Simulation summary

We ran r2SCAN meta-GGA on AuGeHf4N2 (P-6m2, #187) and found that its formation energy is -1.19 eV/atom.
When N5Ta2VZr2 (P-6m2, #187) (on the lattice of Ta2Nb2VN5) is calculated with DFT (PBEsol), the resistivity from phonons at 300 K (in the basal plane) is 21.46 μΩ cm, the resistivity from phonons at 300 K (along c) is 81.83 μΩ cm, the electron-phonon coupling constant λ is 0.325 and the electrons' mean free path at 300 K is 6.418 nm.
We ran HSE06 hybrid DFT on MnNb2Ta (Immm, #71) (on the lattice of HfNb2Mn) and found that its lowest optical phonon at the zone centre (negative if imaginary) is 125.7 cm⁻¹.
We ran DFT (PBEsol) on wurtzite CdSe (P63mc, #186) (remark: without LO-TO splitting) and found that its highest zone-center phonon is 185 cm-1.
We ran MACE-MPA-0 (machine-learned potential) on AlGaLi2Mg2O6 (C2, #5) and found that its lowest optical phonon at the zone centre (negative if imaginary) is 179.2 cm⁻¹.
We ran MACE-MPA-0 (machine-learned potential) on AgGaY4 (P4/mmm, #123) and found that its lowest optical phonon at the zone centre (negative if imaginary) is 54.92 cm⁻¹.
When CuAu-ordered AlCuSe2 (+0.8% uniaxial strain along [110]) is calculated with PET-MAD-S 1.6+D3(BJ) (machine-learned potential), the volume is 21.2 Å³/atom. Experiment gives unstrained AlCuSe2 (I-42d) a volume of 21.54 Å³/atom (diffraction).
When CsH6InLiRb (P3m1, #156) is calculated with r2SCAN meta-GGA, the static dielectric constant is 9.8.
When HfAuAl (F-43m) (+0.5% biaxial strain in the (001) plane) is calculated with DD-r²SCANH, the theoretical smallest direct gap is 1.135 eV.
When CsRbSi2H4 (P1) is calculated with r2SCAN meta-GGA, the volume is 25.5 Å³/atom.
We ran r²SCAN+D3(BJ) on PdPtSn2S8 (P-1) and found that its density is 5.320 g/cm³, its mean distance to the nearest neighbour is 2.421 Å, its lattice constant a is 5.935 Å, its lattice constant b is 7.173 Å, its lattice constant c is 7.173 Å and its mean distance from Pd to its 6 nearest neighbours is 2.407 Å.
We ran PET-OMat-S (machine-learned potential) on IrSi5Ti2 (C222, #21) and found that its formation energy is -0.48 eV/atom.
We ran r²SCAN+D3(BJ) on cinnabar-type HgSe (P3221, #154) (+3% biaxial strain in the (11-20) plane) and found that its lowest optical phonon at the zone centre (negative if imaginary) is 28.64 cm⁻¹.
We ran rigid-ion Morse (force field) on NiAs-type BaO (P63/mmc, #194) (-1.2% uniaxial strain along [1-100]) and found that its volume is 20.8 Å³/atom.
When BaSrCa2S4 (Cmmm) is calculated with r2SCAN meta-GGA, the formation energy is -2.39 eV/atom.
When CaLaIr2Sn2 (P4mm) is calculated with optB88-vdW, the volume is 24.2 Å³/atom.